First-principles data

compound	space group	case	method	remark	result	experimental value
YAgSe2	P212121	-	optB88-vdW	doubtful: it includes the strain energy of another functional's geometry	ΔH_f -1.33 eV/atom	-
Pd5YMgP2	P4/mmm	O_i⁰ defect, supercell of 36 atoms	r²SCAN	-	greatest distance moved by any host atom 0.388 angstrom	-
AuLaBaTe3	Cmcm	Au_La⁰ defect, supercell size: 36 atoms, reference: pure elements	r2SCAN+D3(BJ)	-	defect formation enthalpy ΔH_f 6.60 eV	-
Ag3SbTe4	C2/m	Bi substituting for Te (next to 4 Ag and 2 Sb), 1 in 12	r²SCAN	-	energy of substitution 0.48 eV	-
Bi2Cu2O2SSe	P4mm	-	HISS	-	calculated lowest direct bandgap 1.841 eV; directionally averaged hole effective mass (harmonic mean) 0.593 m_e	BiCuOS0.5Se0.5 (alloy, P4/nmm): band gap = 0.89 eV (infrared diffuse reflectance)
SiO2	P1	neutral B interstitial, 24-atom cell	TM	-	net μ_spin per cell 1 Bohr magnetons; maximum local spin moment 0.332 Bohr magnetons	-
ZrSnPtS6	Cm	sheet, 1 layer	HSE03	-	ionization potential (IP) 6.91 eV	-
Mo8WTa2 (001) surface	C2/m	20.5 Å thick	SG4	-	workfunction 3.69 eV	-
Ga2SiSe (110) surface	I-42d	10.0 Å thick	optPBE-vdW	doubtful: it includes the strain energy of another functional's geometry	surface energy per unit area 0.71 J m⁻²	-
V4O3F5	Imm2	Ti_V defect (next to 3 F and 3 O), substituted fraction x = 1/12	HISS	-	net μ_spin per cell 26 Bohr magnetons	-
SnCdCu2Te4	I-42m	Mn_Cd defect, substituted fraction x = 1/4	r²SCAN	-	energy of substitution -0.04 eV	-
MoW2Nb	F-43m	-	PBEsol	-	density of electronic states g(E) within roughly 0.2 eV on either side of the Fermi level 0.440 states/eV per atom; average band velocity magnitude at E_F 7.581 10⁵ m/s; Voigt–Reuss–Hill shear modulus 125.5 GPa; modulus of elasticity (Hill average) 327.3 GPa; elastic constant C11 487.2 GPa; elastic constant C12 173.7 GPa	-